Computed values

crystal  space group  system  functional  remark  result  experiment
MgY2Ag  P4/mmm  -  PET-OMat-S (machine-learned potential)  -  modulus of rigidity (Hill average) 24.65 GPa; Hill-averaged Young's modulus 63.41 GPa; elastic tensor component C11 77.45 GPa; elastic tensor component C12 41.34 GPa; elastic tensor component C13 38.89 GPa; elastic tensor component C33 58.06 GPa  -
ZrVS3Se  Pm  +0.75% uniaxial strain along [010]  vdW-DF  -  magnetic moment per atom 0.17 μB per atom  -
TaIr3Al2  P4/mmm  at 5 GPa  DFT (PBEsol)  -  density of states within about 0.2 eV of the Fermi energy 0.259 states/eV per atom; modulus of rigidity (Hill average) 153.7 GPa; Hill-averaged Young's modulus 391.7 GPa; elastic tensor component C11 511.8 GPa; elastic tensor component C12 157.8 GPa; elastic tensor component C13 204.5 GPa  -
CS2  Cmce  at 1 GPa  r²SCAN+rVV10  -  directionally averaged hole effective mass (harmonic mean) 0.916 m_0  -
RhNiAgAl3  Amm2  -  MACE-MPA-0 (machine-learned potential)  -  formation energy -0.56 eV/atom  -
Zr4TiCrN6  C2/m  -  DFT (PBEsol)  -  volume 11.2 Å³ per atom  -
TiTe3  P4/mmm  on the lattice of SnTe3  HSE12s  -  theoretical energy gap 0.00 eV  -
InTa3Bi5  P6/mmm  -1% biaxial strain in the (10-10) plane  MGGAC  -  density of states within about 0.2 eV of the Fermi energy 0.522 states/eV per atom  -
fcc Sb  Fm-3m  -  CHGNet 0.3.0 (machine-learned potential)  -  volume 27.5 Å³ per atom  volume 24.49 Å³/atom (diffraction)
SrCa3Po4  Pm-3m  +1.5% biaxial strain in the (110) plane, other dimensions held  hybrid DFT (HSE06)  -  theoretical energy gap 2.17 eV  -
MnAl2Ge  Cmcm  spins alternating (001) planes  MS1  -  density of states within about 0.4 eV of the Fermi energy 0.257 states/eV per atom; largest single-site spin moment (m_max) 1.482 Bohr magnetons; energy difference ΔE with respect to the ferromagnetically initialised state -60.52 meV per Mn atom  -
BaCdNH  P63mc  -  PET-MAD-S 1.6 (machine-learned potential)  without LO-TO splitting  highest Γ-point phonon frequency 1446 cm⁻¹  -
Mg4ZnHgAs4  P3m1  -4.5% uniaxial strain along [0001]  DFT (r2SCAN)  -  optical absorption threshold at 10 per micron 1.712 eV; reflectance at 589 nm 40.28 %; refractive index at 589 nm 4.157; imaginary part of the refractive index at 589 nm 1.117; refractive index at 193 nm 1.145; imaginary part of the refractive index at 193 nm 2.593  -
Y6Cu4AgAu  I4/mmm  -  DFT (r2SCAN)  -  compression modulus 77 GPa  -
Yb2Sc2O  P4/mmm  at 8 GPa  DFT (r2SCAN)  -  volume 19.1 Å³ per atom  -
Pt2Mo-type VNi2  Immm  +2.4% biaxial strain in the (001) plane  DFT (r2SCAN)  -  density of states within about 0.2 eV of the Fermi energy 0.900 states/eV per atom; Fermi-surface average of v_F 3.393 10⁵ m/s; mean in-plane normal stress in the tension-positive convention 9.705 GPa  -
CsBrCl2  P63/mmc  +1% biaxial strain in the (0001) plane  hybrid DFT (HSE06)  -  volume 52.4 Å³ per atom  -
NiCo3Si8  Cmmm  -  LAK  -  density of states within about 0.4 eV of the Fermi energy 0.264 states/eV per atom  -
Mn5In  Cmmm  -1% uniaxial strain along [010]  MACE-MPA-0 (machine-learned potential)  -  total energy per atom referenced to zero strain 0.343 meV atom⁻¹; longitudinal stress in uniaxial tension (+) or compression (−) -0.799 GPa  -
MoRu4Ge3  I4/mmm  -  PET-OMat-S (machine-learned potential)  -  volume 14.3 Å³ per atom  -
Ba4HgPb2  R-3m  -  SevenNet-l3i5 (machine-learned potential)  -  wavenumber of the lowest-lying optical phonon at the Brillouin zone centre (negative if imaginary) 34.10 cm⁻¹  -
Nb5Mo3  P4/mmm  -  PET-OMat-S (machine-learned potential)  -  compression modulus 198 GPa  -
La3Al15Hf5O37  Cc  -  DFT (PBEsol)  doubtful: the cell isn't fully relaxed; without LO-TO splitting  highest Γ-point phonon frequency 927 cm⁻¹  -
C8H10ClN3O  P-1  at 1.5 GPa  DD-RSH-CAM  -  theoretical lowest direct bandgap 5.085 eV  -